Ni3Al (trinickel aluminide) [Fm-3m] by DFT (LDA) => mean atomic volume 10.6 Å^3/atom
NiAs-type PtBi [P63/mmc] by DFT-PBEsol => mean atomic volume 23.4 Å^3/atom [experiment: volume 22.13 Å³/atom (diffraction)]
KAgO (potassium silver oxide) [I4/mmm] by DFT-PBEsol => mean atomic volume 21.6 Å^3/atom [experiment: volume 22.40 Å³/atom (diffraction)]
Y2SrTiO6 (yttrium strontium titanium oxide) [R32], at 8 GPa by MACE-MPA-0 (machine-learned potential) => mean atomic volume 14.2 Å^3/atom
Co3Ti3Ge2Si [P-6], +1.2% uniaxial strain along [1-100] by MACE-MPA-0 (machine-learned potential) => mean atomic volume 13.6 Å^3/atom
ordered Al0.25In0.75N [Pmm2] by DFT (LDA) => mean atomic volume 13.9 Å^3/atom
ZrPd3Si3Ge [Pm] by DFT-PBEsol => mean atomic volume 15.4 Å^3/atom
Li-Mg-Pd-Hg compound LiMgPdHg [F-43m] by DFT-PBE => mean atomic volume 17.4 Å^3/atom